Formula  Symmetry  System  measured  Theory  Remark  Result
MgLuCu3Ag  R3m, no. 160  -  -  optB86b-vdW  doubtful: it includes the strain energy of another functional's geometry  formation energy from the elements -0.2 eV per atom
In4As3Sb  R3m, no. 160  (0001) in-plane biaxial strain of -1.5%, no out-of-plane cell relaxation  -  PET-OMAD-S (machine-learned potential)  without LO-TO splitting  highest-frequency Γ mode without LO–TO splitting 219 cm^-1
KHgInBr6  P312, no. 149  -  -  PBEsol+D3(BJ)  doubtful  harmonic average of the effective mass of holes over crystal directions 3.437 m_0
Ba2CaZnO4  Cmmm, no. 65  -  -  r2SCAN  -  mass density 5.256 g cm⁻³; mean nearest-neighbour (NN) spacing 2.296 Å; lattice parameter along the a axis 7.181 Å; lattice parameter b 11.39 Å; lattice constant c 3.432 Å; avg. distance from Ca to its 6 NNs 2.582 Å
MgCdGe2As4  I-4, no. 82  -  -  PBEsol  -  Voigt–Reuss–Hill shear modulus 26.68 GPa; polycrystalline Young's modulus (Hill) 69.50 GPa; elastic stiffness constant C11 86.27 GPa; elastic stiffness constant C12 46.23 GPa; elastic stiffness constant C13 47.50 GPa
Ir3Ga  P4/mmm  -  -  PBEsol  -  bulk modulus K 298 GPa
Sr3CaTe4  Cmmm, no. 65  -  -  PBEsol+D3(BJ)-ATM  -  formation energy from the elements -1.7 eV per atom
Mg4GeTe3S2  Cm  on the lattice of Mg4GeSe3S2  -  HSE12s  -  theoretical energy gap 0.6 eV
LaPt2Au  P4/mmm, no. 123  -  -  r2SCAN  -  mass density 15.43 g cm⁻³; mean nearest-neighbour (NN) spacing 3.003 Å; lattice parameter along the a axis 4.338 Å; lattice constant c 4.153 Å; average distance from the Pt site to its 12 nearest neighbors 3.024 Å
Zn2SiO4  Pbam, no. 55  -  -  vdW-DF2  -  electron effective mass 0.25 m_0
SrAl2O4  C2, no. 5  -  SrAl2O4 (P21): formation enthalpy = -2338.9 kJ/mol (298 K)  HSE06  -  formation energy from the elements -3.2 eV per atom
HfMnAu4  P4/mmm, no. 123  -  -  HSE12s  -  bulk modulus K 137 GPa
CdRhNiHg  F-43m, no. 216  -  -  PBEsol  without LO-TO splitting  highest-frequency Γ mode without LO–TO splitting 194 cm^-1
BaLaZn4  P6/mmm, no. 191  -  -  r2SCAN  -  min. optical phonon freq. at Γ (imag. as negative) 42.55 cm^-1
NaBiTi2O6  P4mm, no. 99  -  -  LDA+U  doubtful: it relaxed to a cell whose proportions differ from the given one's by over 8%; without LO-TO splitting  highest-frequency Γ mode without LO–TO splitting 813 cm^-1
Li6AsO5I  F-43m, no. 216  -  -  r2SCAN  without LO-TO splitting  highest-frequency Γ mode without LO–TO splitting 811 cm^-1
Ti2W3N5  P-6m2  -  -  PET-MAD-S 1.6 (machine-learned potential)  -  mean atomic volume 10 A^3/atom
TiCu3Ga4  P4/mmm, no. 123  -  -  PBEsol  -  mean atomic volume 14 A^3/atom
Sc3Ir2Sn3  P-62m, no. 189  -  -  PBEsol  without LO-TO splitting  highest-frequency Γ mode without LO–TO splitting 255 cm^-1
Hf2TiN3  I4/mmm, no. 139  -  -  PBEsol  -  phonon resistivity ρ_ph perpendicular to c at room temperature 16.97 μΩ cm; c-axis electron-phonon resistivity at room temperature 38.08 μΩ cm; electron-phonon coupling constant λ 0.784; electronic mean free path at room temperature 4.344 nm
CrSi2  Fddd, no. 70  (001) plane strained biaxially by +1%  unstrained CrSi2 (P6422): highest zone-centre phonon = 456 cm⁻¹ (single crystal, 295 K, circularly polarised Raman)  HSE06  without LO-TO splitting  highest-frequency Γ mode without LO–TO splitting 526 cm^-1
rock-salt InN  Fm-3m, no. 225  +1% [111] uniaxial strain, lateral dimensions fixed  -  PET-OMAD-S (machine-learned potential)  -  E(ε) − E(0) 1.280 meV/atom; tension-positive uniaxial stress 3.226 GPa
Ag2ZnPbTe4  I-42m  -  -  LDA  -  N(E) within ~0.2 eV of E_F 0.386 states/eV per atom
InSn  C2/m, no. 12  -  -  r2SCAN  -  N(E) within ~0.2 eV of E_F 0.443 states/eV per atom; Fermi-surface average of v_F 13.65 10⁵ m/s